Calculated properties

| compound | space group | measured | method | V/N [Å³ per atom] |
|---|---|---|---|---|
| ScHf2Zr4Ti | P4/mmm | - | r2SCAN | 22.4 |
| Cu2NiS4Si | Fmm2, No. 42 | - | r2SCAN | 17.4 |
| Ag2Cl6KTl | R3, No. 146 | - | r2SCAN+rVV10 | 26.1 |
| In5PdSc | P4/mmm, No. 123 | - | r2SCAN | 22.3 |
| Ti4CuZn3 | P4/mmm | - | r2SCAN | 15.1 |
| Ba8Ca | I4/mmm, No. 139 | - | r2SCAN | 64.0 |
| Ba2FeV2O9 | P21/m | - | r2SCAN+U | 14.9 |
| GaIrTi2 | F-43m, No. 216 | - | r2SCAN | 15.0 |
| BaLa2CrO5 | Immm | - | r2SCAN+U | 15.9 |
| Al8Fe4Sm | I4/mmm, No. 139 | - | r2SCAN | 14.8 |
| C12H12N6O8 | P21/c, No. 14 | volume = 9.86 Å³/atom (293 K, diffraction) | r2SCAN+rVV10 | 9.2 |
| B2Ir2Mg | I4/mmm, No. 139 | - | r2SCAN | 11.9 |